CaTiCd₄Sb₄ (P2/m) (uniaxial [010] strain of +2.4%, laterally clamped) was studied in DFT (PBEsol), where its computed band gap Eg equals 0.0 eV.
Within PW91, TiNiSi₄ (P2/c) is found to have a computed band gap Eg of 0.0 eV.
GeTiO₄ (Cmmm) was studied in GW (G₀W₀@LDA), where its computed band gap Eg equals 2.9 eV.
Na2HCl (R-3m) was studied in DFT (PBEsol), where its computed band gap Eg equals 3.9 eV.
ZrSiC₂ (R3m) was studied in HSE06@PBE, where its computed band gap Eg equals 1.8 eV.
Pb₃S₂Se (P3̄m1) was studied in GW (G₀W₀@PBE), where its computed band gap Eg equals 0.6 eV.
CaPbZrTiO6 (Pmm2) was studied in HSE03, where its computed band gap Eg equals 3.4 eV.
Zn₄TeO₇ (F4̄3m) was studied in PBE+rVV10L (remark: doubtful: the gap is so narrow that the bands may be crossed or inverted), where its computed band gap Eg equals 0.1 eV.
NaNbO₃ (Pna2₁) (under biaxial strain of +3% in the (001) plane, other dimensions fixed) was studied in DFT-LDA (remark: doubtful), where its computed band gap Eg equals 2.6 eV. Experimentally, unstrained NaNbO3 (Pbcm) has a band gap of 3.78 eV (295 K, spectroscopic ellipsometry).
Within HSE06@PBE, RbCaBr2I (Pmma) (+1.2% uniaxial strain along [001]) is found to have a computed band gap Eg of 4.3 eV.
Within HSE06 hybrid DFT, AlInGa₂O₆ (P3̄m1) (+1% (0001) biaxial strain) is found to have a computed band gap Eg of 3.8 eV.
Na₄NI (P6̄m2) was studied in PBE0, where its computed band gap Eg equals 0.5 eV.
Within RPBE, AuCuSn2 (P-6m2) (-1.6% biaxial strain in the (0001) plane) is found to have a computed band gap Eg of 0.0 eV.
Within r2SCAN meta-GGA, Hf₃TiO₈ (Cmmm) is found to have a computed band gap Eg of 2.1 eV.
Within HSE06@PBE, wurtzite ZnTe is found to have a computed band gap Eg of 2.2 eV. Measurements on ZnTe (P63mc) find a band gap of 2.3 eV (nanostructure, micro-photoluminescence of single nanowires at room temperature).
Within GW (G₀W₀@PBE), ScAlN₂ (P4/mmm) (+2% (001) biaxial strain) is found to have a computed band gap Eg of 1.8 eV.